DFT results

Compound & Space group & Theory & Result & experimental value \\
\hline
TiAl3-type InPd$_3$ & No. 139 & r²SCAN & total magnetic moment per atom 0.00 μB/atom & - \\
cubic PaCCl & No. 198 & r2SCAN+rVV10 & calculated energy band gap 1.34 eV & - \\
rhombohedral Au$_2$Ni$_3$Hf & No. 160 & r²SCAN & cell volume per atom 14.2 A^3/atom & - \\
LiOsMoO6 & P42nm & r²SCAN & total magnetic moment per atom 0.00 μB/atom & - \\
orthorhombic MgSeO$_3$·H$_2$O & No. 31 & r2SCAN+rVV10 & crystallographic density D$_x$ 2.95 g/cc; formation energy with respect to competing phases 16 meV per atom; atomization energy per atom 4.12 eV/atom & - \\
Ca3Si8P8Cl6 & P312 & r2SCAN+rVV10 & ΔE$_f$ -1.09 eV/atom & - \\
MnSbF8 & P-1 & r2SCAN+U+rVV10 & ΔE$_f$ -2.53 eV/atom & - \\
tetragonal CuYP$_2$ & No. 129 & r²SCAN & cell volume per atom 16.9 A^3/atom & CuYP2 (Cmme): volume = 17.13 Å³/atom (diffraction) \\
triclinic Si$_2$H$_5$Cl$_2$ & No. 1 & r2SCAN+D4 & cell volume per atom 17.6 A^3/atom & - \\
Hf2ZrO6 & P42/nmc & r²SCAN & crystallographic density D$_x$ 9.00 g/cc; formation energy with respect to competing phases 41 meV per atom; atomization energy per atom 7.68 eV/atom & - \\
tetragonal Au$_2$Na$_2$Rb & No. 139 & r²SCAN & cell volume per atom 29.3 A^3/atom & - \\
tetragonal FeMnF$_6$ & No. 139 & r2SCAN+U & frozen-geometry energy gain of ferromagnetic over antiparallel order -53.5 meV per magnetic atom; Δ(E_↑↓ − E_↑↑) per 1% increase in cell volume 2.26 meV per magnetic atom; volume expansion with ferromagnetically aligned spins relative to antiferromagnetically aligned spins 0.62 %; local moment size ratio m$_{FM}$/m$_{AFM}$ 1.01; relative reduction in E$_{FM}$ − E$_{AFM}$ at ΔV/V = +1% 4.2 %; stabilisation energy of antiparallel over parallel spin order on the same fixed structure 54 meV per magnetic atom & - \\
rock-salt RbI & - & HSEsol & calculated direct gap E$_g$^dir 4.79 eV; calculated E$_g$ (with SOC) 4.45 eV; crystallographic density D$_x$ 3.62 g/cc; formation energy with respect to competing phases -277 meV per atom & band gap = 6.1 eV (rocksalt), density = 3.55 g/cm³ (cubic, 298 K) \\
hexagonal VRbCl$_3$ & No. 194 & PBE+U & total magnetic moment per atom 0.00 μB/atom & - \\
VRuRhZn & P4/nmm & r²SCAN & total magnetic moment per atom 0.00 μB/atom & - \\
orthorhombic RhKF$_4$ & No. 63 & r²SCAN & total magnetic moment per atom 0.00 μB/atom & - \\